With PET-OMAD-S (machine-learned potential), we obtain for nickel disilicide (NiSi2) (Fm-3m, No. 225) (uniaxial [111] strain of -1%) a lowest optical phonon at the zone centre (negative if imaginary) of 309.3 cm⁻¹. Calculations on ZnMg2O3 (I4/mmm, No. 139) (biaxial ε∥ = -0.75%, (001) plane) with PBEsol yield a lattice constant a of 2.974 Å, a lattice constant c of 12.75 Å, a density of 4.771 g/cm³, a mean distance to the nearest neighbour of 2.103 Å, a shortest distance from Mg to its first shell of neighbours of 2.103 Å and a longest distance from Mg to its first shell of neighbours of 2.118 Å. With PBE, we obtain for 4H-SiC (P63mc) an electron effective mass of 0.36 m_e. Experimentally, it has an electron mass of 0.4 m_e (4H, per valley with 3 valleys, used for Richardson constant on (0001)). Calculations on HfSnO4 (Cmmm, No. 65) with PBEsol yield a lowest optical phonon at the zone centre (negative if imaginary) of 119.2 cm⁻¹ and a mean electronic relative permittivity of 4.523. With MACE-MPA-0 (machine-learned potential), we obtain for Al2LuYO6 (P-3m1, No. 164) (biaxial ε∥ = -1.2%, (0001) plane) (remark: without LO-TO splitting) a highest zone-center phonon of 806 cm-1. Calculations on CaCu5-type Ni5Y (biaxial ε∥ = +3%, (0001) plane) with WC yield a density of states within about 0.2 eV of the Fermi level of 1.139 states/eV per atom, a spin polarisation near the Fermi level of -17.02 % and a largest spin moment on one atom of 0.304 μB. With HSE06@PBE, we obtain for GeSi2O6 (C222, No. 21) (uniaxial [010] strain of +2%) a calculated band gap of 6.35 eV. With PBEsol, we obtain for Nb3Ta2C5 (P-6m2, No. 187) a formation energy of -0.23 eV/atom. With optB88-vdW, we obtain for PtSSe (C2/m, No. 12) (uniaxial [001] strain of -1.5%) (remark: doubtful) a density of states within about 0.2 eV of the Fermi level of 0.116 states/eV per atom. Calculations on a sheet of HfSn3Se8 (+2% biaxial strain in its plane) with PET-OMAD-S (machine-learned potential) yield an energy relative to the unstrained cell of 7.296 meV/atom and a mean in-plane stress, positive in tension of 1.350 N/m. Calculations on SnHfSrBaO6 (Pmmm, No. 47) (uniaxial [010] strain of +1.6%, laterally clamped) with HSE06@PBE yield a calculated smallest direct gap of 5.164 eV. With PBEsol, we obtain for ZrHf2CN2 (Imm2, No. 44) a density of states within about 0.2 eV of the Fermi level of 0.268 states/eV per atom. Calculations on wurtzite zinc sulfide with PW91 yield a volume of 20.1 Å³/atom. Measurements on it find a volume of 19.81 Å³/atom (diffraction). Calculations on a 2D sheet of MoWS2Se2 (biaxially strained in plane by +1.6%) with HSE06 yield a calculated band gap of 2.06 eV. With PBE0, we obtain for ScTaO4 (C2/c) a calculated smallest direct gap of 6.293 eV. With PBEsol, we obtain for SnHfS4 (Cmmm, No. 65) a density of states within about 0.2 eV of the Fermi level of 0.112 states/eV per atom.